perovskite CoO3Pr in Pnma by DFT-PBE → mean atomic volume 11.2 Å3/atom [measured: volume 10.89 Å³/atom (diffraction)]